Task: estimate the DFT-PBE result for Li2BiNbO6 (R-3) (+1% biaxial strain in the (0001) plane, other dimensions held).
Answer: average nearest-neighbour interatomic distance 2.011 angstrom, distance from bismuth to the closest atom in its first coordination shell 2.147 angstrom and longest Bi bond length in the first coordination shell 2.147 angstrom

Task: estimate the rev-vdW-DF2 result for TiPt4Te6Se4 (P3m1) ((0001)-plane biaxial strain: +2.4%, cell clamped out of plane).
Answer: energy difference ΔE with respect to the unstrained lattice 14.80 meV per atom and average in-plane stress (tensile positive) 3.966 GPa

Q: What does PW91 give for InAlPAs (Pmm2) (+0.75% biaxial strain in the (001) plane)?
A: The V/N is 24.9 Å³/atom.

Q: What does MACE-MPA-0 (machine-learned potential) give for Cs3Sr (Pm-3m)?
A: The V/N is 96.0 Å³/atom.

Q: What does DFT-HSE06 give for pre-perovskite lead(II) titanate (I4/m)?
A: The calculated electronic band gap is 3.66 eV.

Q: What does GLLB-SC give for SnSi7Ge8 (P-4m2)?
A: The me* is 0.30 m_e.

Q: What does DFT-r2SCAN give for Ta3VO10 (Pm) (at 10 GPa)?
A: The V/N is 12.8 Å³/atom.

Q: What does BLYP give for wurtzite cadmium(II) selenide?
A: The bulk modulus K is 39 GPa.
In the lab, it shows a bulk modulus of 55 GPa.

Task: estimate the HSE06@PBE result for MgGeO2 (C2/m).
Answer: calculated minimum direct energy gap 3.710 eV

Task: estimate the DFT-PBEsol result for wurtzite MgSe (P63mc).
Answer: energy difference ΔE vs. the rock salt (B1) structure 43.83 meV per atom

Task: estimate the PET-OMat-S (machine-learned potential) result for TiCuAl (I4mm).
Answer: lowest ω_opt(Γ) (< 0 if imaginary) 182.7 1/cm

Task: estimate the DFT-PBE result for ReTe2 (Pa-3) (+0.8% biaxial strain in the (110) plane).
Answer: near-Fermi-level density of states (DOS, window half-width ≈ 0.4 eV) 0.926 states/eV per atom, spin polarization around the Fermi energy -35.32 %, maximum spin magnetic moment on a single atom 0.546 μ_B, energy difference ΔE with respect to the unstrained lattice 1.912 meV per atom and average in-plane stress (tensile positive) 1.649 GPa

Task: estimate the DFT-PBE result for C15 NbCo2 (Fd-3m) (under biaxial strain of -3% in the (001) plane).
Answer: near-Fermi-level density of states (DOS, window half-width ≈ 0.2 eV) 1.573 states/eV per atom, maximum spin magnetic moment on a single atom 0.003 μ_B and average in-plane stress (tensile positive) -12.39 GPa

Task: estimate the HSE06@PBE result for Ga2AlP2As (P3m1) (-2% [1-100] uniaxial strain).
Answer: calculated electronic band gap 1.91 eV

Task: estimate the GFN1-xTB (tight binding) result for WMoS2Se2 (P3m1) (-1% biaxial strain in the (0001) plane).
Answer: calculated minimum direct energy gap 0.770 eV
In the lab, WMoS2Se2 (alloy, P63/mmc) shows an optical gap of 1.74 eV (nanostructure, UV-Vis absorbance).

Q: What does PBE+D3(BJ) give for Hf3TiS8 (P2/m) (under biaxial strain of +1.5% in the (001) plane)?
A: The V/N is 21.2 Å³/atom.